First-principles data

Crystal; Symmetry; Case; Method; V/N [A^3/atom]; measured
Ag6Ge2O7; P2_1; -2% uniaxial strain along [001]; HSE; 15.0; unstrained Ag6Ge2O7 (P21): volume 14.50 Å³/atom (diffraction)